With r²SCAN+rVV10, for the best-conducting or the mean polarisation, we obtain for InSb7Sn4 (P-3m1, #164) an energy of the lowest plasmon for the best-conducting or the mean polarisation of 14.61 eV. With r²SCAN, we obtain for cubic BaO3Ti(211) surface an ionization energy of 6.2 eV. Calculations on BaO12Sr3Ti4 (P4/mmm, #123) with r²SCAN+rVV10 yield a volume of 12 Å³/atom. With r²SCAN+rVV10, we obtain for gamma-FeHO2 (Cmc21, #36) an energy of formation of -1.4 eV/atom. In experiments on it, the formation enthalpy is -549.6 kJ/mol, or -1.424 eV per atom (at 298 K, by acid-solution calorimetry). With optB86b-vdW, we obtain for Ni2In-type Cs2Pt (P63/mmc) a density of 5.75 g/cm³ and an energy above competing phases of 222 meV/atom. With r²SCAN, we obtain for Pd6Sb2Si (P-62m, #189) a bulk modulus of 142 GPa. Calculations on MgPdSn (F-43m) with r²SCAN yield a density of 6.63 g/cm³, an energy above competing phases of -3 meV/atom, a cohesive energy of 3.56 eV/atom and a states at Fermi level of 0.42 per eV per atom. Calculations on Sr2Sb2O7 (Imma) with HSE06 yield a theoretical band gap of 3.3 eV. As measured, it has an optical gap of 4.3 eV (from a Tauc plot, at an unstated temperature, by diffuse reflectance, on a powder). With HSE06, we obtain for BeGaAsTe (Pmn21) a complexity factor of the electrons in HSE06 of 5, an electron mass in HSE06, in the lightest direction of 0.27 mₑ, an electron mass in HSE06, in the heaviest direction of 0.46 mₑ, a least vertical distance from the electrons' band to the next, near its edge, in HSE06 of 0.00 eV, an assured complexity factor of the electrons in HSE06 of 2.7 and an assured density-of-states mass of the electrons in HSE06 of 0.61 mₑ. With r²SCAN, we obtain for AuCu2Se4V(100) surface (P-42c, #112) an ionization energy of 4.6 eV. Calculations on S7Tm5(20-3) surface (C2/m, #12) with r²SCAN+rVV10 yield a surface energy of 1.0 J/m2. Calculations on GeWO4 (P213) with r²SCAN+U yield a volume of 16 Å³/atom. Calculations on SiTiZr (P-62m, #189) with phonons alone in r²SCAN, at 300 K yield a mean free path of electrons at 300 K in r2SCAN of 7.0 nm. With r²SCAN, we obtain for B4V3 (P42/nmc, #137) an energy of formation of -0.9 eV/atom. Measurements on B4V3 (Immm) find a formation enthalpy of -486.6 kJ/mol (298 K). Calculations on C3N2NbTi4 (C2/m, #12) with r²SCAN yield a volume of 10 Å³/atom. Calculations on AlF2O6V3 (Pmma, #51) with r²SCAN+U yield a volume of 10 Å³/atom. With r²SCAN, for the best-conducting or the mean polarisation, we obtain for CuFSe (P-1, #2) (wavelength: 633, thickness: 10) (remark: above a zero of ε1 at 2.18 eV that is too damped to count) an energy of the lowest plasmon for the best-conducting or the mean polarisation of 16.54 eV. Calculations on the (111) surface of InGaN2 (I-42d) with r²SCAN+rVV10 (remark: may be polar) yield a surface energy of 2.4 J/m2. With r²SCAN, we obtain for Ba3HN4Re (I4/mcm, #140) a density of 6.60 g/cm³, an energy above competing phases of -102 meV/atom and a cohesive energy of 4.88 eV/atom. With DD-RSH-CAM with spin-orbit coupling, we obtain for AgInSe4Zn2 (I-42m, #121) a theoretical band gap of 1.9 eV. Calculations on wurtzite BeTe (temperature: 300) with r²SCAN yield a lattice thermal conductivity along c at 300 K by the Boltzmann equation in r2SCAN of 58.08 W/(m K). With LDA, we obtain for Pt2Re (P-3m1, #164) a bulk modulus of 338 GPa. With r²SCAN+rVV10, we obtain for MgP4 (P41212) a volume of 19 Å³/atom. As measured, MgP4 (P21/c) has a volume of 19.46 Å³/atom (diffraction). Calculations on Ag4Br4Cl4Na2Pb (I4/mmm, #139) with r²SCAN+rVV10 yield an energy of formation of -1.0 eV/atom.